Calculated properties

| Crystal | Space group | Case | Functional | Remark | Result | observed |
|---|---|---|---|---|---|---|
| TaLaBa$_2$O$_6$ | R$\bar{3}$ | point defect Ca$_{La}$, 1 out of 4 | HSE06 hybrid DFT | - | computed max. energy gap near E$_F$ 4.654 eV; computed occupied-unoccupied gap 0.449 eV; cell spin magnetic moment 1 μ_B; highest spin moment of any atom 0.165 μ_B | - |
| Mg2GeO4 | Fd-3m | Cu substituting for Ge, 1 in 8 | BEEF-vdW | - | computed max. energy gap near E$_F$ 2.797 eV; computed occupied-unoccupied gap 0.447 eV | Mg2GeO4 (spinel, Fd-3m): optical gap = 5.1 eV (film, spectroscopic ellipsometry) |
| MgZnGa2Al2O8 | Imm2 | neutral O vacancy (next to 2 Al, 1 Ga and 1 Mg), 28-atom cell | HSE06 hybrid DFT | - | computed max. energy gap near E$_F$ 3.533 eV; computed occupied-unoccupied gap 3.533 eV | - |
| Cu$_2$CaSiS$_4$ | I$\bar{4}$2m | point defect Co$_{Cu}$, 1 out of 8 | r2SCAN meta-GGA | - | computed max. energy gap near E$_F$ 0.655 eV; computed occupied-unoccupied gap 0.000 eV | - |
| PbZrSr$_2$O$_6$ | P2$_1$/c | point defect Bi$_{Zr}$, 1 out of 4 | DFT-LDA | doubtful: the moment doesn't fit the electron count, so bands are partly filled on this k-mesh | computed max. energy gap near E$_F$ 1.208 eV; computed occupied-unoccupied gap 0.000 eV | - |
| Ga$_4$ZnMgO$_8$ | R3m | point defect V$_{O}^{0}$ (next to 4 Ga), 28-atom simulation cell | B1WC | - | computed max. energy gap near E$_F$ 1.679 eV; computed occupied-unoccupied gap 1.679 eV | undoped Zn0.5Mg0.5Ga2O4 (alloy, spinel, Fd-3m): optical gap = 4.75 eV (single crystal, optical absorption) |
| Zn$_3$MgO$_4$ | Cmcm | point defect Al$_{Mg}$, 1 out of 4 | HSE06 hybrid DFT | - | computed max. energy gap near E$_F$ 2.939 eV; computed occupied-unoccupied gap 0.000 eV | Zn3MgO4 (alloy, P63mc): band gap = 3.83 eV (film, optical absorption) |
| Ta2Ru3Si2 | R3m | Ni substituting for Ru (site 1 of 3), 1 in 12 | DD-RSH-CAM | doubtful: a hybrid seldom loses a moment, so this one has probably kept a false state from its start | computed max. energy gap near E$_F$ 0.503 eV; computed occupied-unoccupied gap 0.000 eV; cell spin magnetic moment 0.001 μ_B; highest spin moment of any atom 0.053 μ_B | - |